In experiments on TlCl (Pm-3m), the volume is 29.68 Å³/atom (diffraction). r2SCAN+rVV10 gives rock salt TlCl [Fm-3m] an average volume per atom of 32.2 Å³/atom.